{"compound": "MnOF", "space_group": "P4₁2₁2, No. 92", "method": "GGA-PBEsol", "remark": "not the ground state", "largest local magnetic moment (spin contribution) [μ_B]": 3.393}
{"compound": "Ta₂VAlO₈", "space_group": "I4̄, No. 82", "method": "HSE", "largest local magnetic moment (spin contribution) [μ_B]": 1.833}
{"compound": "RuBaO₄", "space_group": "I4₁/amd, No. 141", "system": "on the lattice of CaRuO4", "method": "r²SCAN", "largest local magnetic moment (spin contribution) [μ_B]": 1.053, "median photon energy hν for optical transitions [eV]": 6.106}
{"compound": "CoCrS2Br2", "system": "sheet", "method": "GGA-PBEsol", "largest local magnetic moment (spin contribution) [μ_B]": 2.815}
{"compound": "RhCdF₆", "space_group": "R3̄, No. 148", "method": "HSE", "largest local magnetic moment (spin contribution) [μ_B]": 0.799}
{"compound": "BaFeSb2O6", "space_group": "R3", "method": "LDA+U", "largest local magnetic moment (spin contribution) [μ_B]": 3.623}
{"compound": "alpha-oxygen (O)", "system": "-1% uniaxial strain along [010]", "method": "HISS", "largest local magnetic moment (spin contribution) [μ_B]": 0.661}
{"compound": "KGdSSe", "space_group": "R3m", "method": "PBEsol+D3(BJ)", "largest local magnetic moment (spin contribution) [μ_B]": 7.089}
{"compound": "RhLi₂Cs₂O₄", "space_group": "Immm, No. 71", "method": "SCAN+rVV10", "largest local magnetic moment (spin contribution) [μ_B]": 0.543}
{"compound": "Tb₂Ba₃O₅Cl₂", "space_group": "I4/mmm, No. 139", "system": "+2.4% biaxial strain in the (110) plane, other dimensions held", "method": "r²SCAN", "largest local magnetic moment (spin contribution) [μ_B]": 5.835}
{"compound": "ordered MgMnS₁.₅Te₀.₅", "space_group": "R3m, No. 160", "method": "PBEsol+SOC", "largest local magnetic moment (spin contribution) [μ_B]": 4.323, "maximum absolute local orbital moment [μ_B]": 0.009}
{"compound": "manganese disulfide", "space_group": "P6₃mc, No. 186", "system": "spins parallel", "measured": "MnS2 (pyrite, Pa-3): ordered moment 5 μB (for Mn)", "method": "r2SCAN+SOC", "largest local magnetic moment (spin contribution) [μ_B]": 3.106, "maximum absolute local orbital moment [μ_B]": 0.001}
{"compound": "Mn3TeO6", "space_group": "R-3", "method": "TASK", "largest local magnetic moment (spin contribution) [μ_B]": 4.630, "median photon energy hν for optical transitions [eV]": 10.35}
{"compound": "LiNbO3-type MnTiO₃", "system": "-2.4% biaxial strain in the (0001) plane, other dimensions held", "measured": "unstrained MnTiO3 (R3c): ordered moment 3.9 μB (for Mn, 2 K, neutron diffraction)", "method": "GGA-PBEsol", "largest local magnetic moment (spin contribution) [μ_B]": 3.896, "strain energy [meV/atom]": 17.01, "average in-plane stress (tensile positive) [GPa]": -10.63}
{"compound": "CoCrRhSe4", "space_group": "Cm", "system": "spins 120° spiral", "method": "AM05", "largest local magnetic moment (spin contribution) [μ_B]": 2.329, "total energy with respect to the solution started from parallel spins [meV per Cr atom]": 10.51}
{"compound": "HfVF6", "space_group": "I4/mmm", "method": "r²SCAN", "largest local magnetic moment (spin contribution) [μ_B]": 2.687}
{"compound": "LaCmBr₃Cl₃", "space_group": "P6̄, No. 174", "system": "+3% uniaxial strain along [11-20], other dimensions held", "method": "MVS", "largest local magnetic moment (spin contribution) [μ_B]": 6.583}
{"compound": "ZnNiRhTa", "space_group": "I4̄m2, No. 119", "system": "on the lattice of TaRhPtZn", "method": "BLYP", "largest local magnetic moment (spin contribution) [μ_B]": 0.000}
{"compound": "RbCeS2", "space_group": "R-3m", "system": "+6.75% shear strain between [11-20] and [0001]", "method": "LDA (VWN)", "largest local magnetic moment (spin contribution) [μ_B]": 0.916}
{"compound": "CuGe₂O₅", "space_group": "P1̄, No. 2", "system": "on the lattice of CdGe2O5", "method": "GGA-PBEsol", "largest local magnetic moment (spin contribution) [μ_B]": 0.607}
{"compound": "rutile vanadium dioxide", "system": "spins up-up-down-down", "method": "WC", "remark": "doubtful: differences from other cells or methods may come from unequal k-meshes, smearings or other settings", "largest local magnetic moment (spin contribution) [μ_B]": 0.562}
{"compound": "MnNiSb₂O₈", "space_group": "Cmmm, No. 65", "method": "TM", "largest local magnetic moment (spin contribution) [μ_B]": 2.742}
{"compound": "MnZrO₄", "space_group": "P2₁/c, No. 14", "system": "at 3 GPa", "method": "AK13", "largest local magnetic moment (spin contribution) [μ_B]": 2.902}
{"compound": "Co7CuN2", "space_group": "P4/mmm", "method": "HSE12s", "largest local magnetic moment (spin contribution) [μ_B]": 1.889}
{"compound": "Hf2VS4Se2", "space_group": "P3m1", "system": "on the lattice of Mo2VS4Se2", "method": "HSE06+D3(BJ)", "largest local magnetic moment (spin contribution) [μ_B]": 1.234}
{"compound": "TaYNiSrO₆", "space_group": "F4̄3m, No. 216", "method": "PBEsol+U", "largest local magnetic moment (spin contribution) [μ_B]": 1.693}
{"compound": "Rb2AgHoF6", "space_group": "P4/mmm", "method": "mBEEF", "largest local magnetic moment (spin contribution) [μ_B]": 3.723}
{"compound": "ilmenite nickel(II) titanate", "measured": "ordered moment 2.2 μB (trigonal, for Ni, 4.2 K)", "method": "WC", "largest local magnetic moment (spin contribution) [μ_B]": 1.525}
{"compound": "Mn₂Ag₂NiO₆", "space_group": "R3, No. 146", "method": "B1WC", "largest local magnetic moment (spin contribution) [μ_B]": 2.880}
{"compound": "BaLa2FeO6", "space_group": "R-3", "system": "on the lattice of BaSc2FeO6", "method": "rSCAN", "largest local magnetic moment (spin contribution) [μ_B]": 1.817}
{"compound": "YMn3Al3GaO12", "space_group": "R-3", "system": "spins parallel", "method": "AM05", "largest local magnetic moment (spin contribution) [μ_B]": 3.152}
{"compound": "VMgI₄", "space_group": "P2/m, No. 10", "method": "HSE06+D3(BJ)", "largest local magnetic moment (spin contribution) [μ_B]": 2.680}